DFT results

Q: What does r2SCAN give for a delafossite LaCuO2(11-20) slab (space group R-3m, No. 166) (9.6 Å thick film)?
A: The computed lowest direct band-gap energy E_dir is 2.173 eV.

Q: What does PBE0@PBE give for M'-yttrium tantalate?
A: The computed lowest direct band-gap energy E_dir is 7.083 eV.
Experimentally, YTaO4 (C2/c) has a band gap of 5.0 eV (transmittance).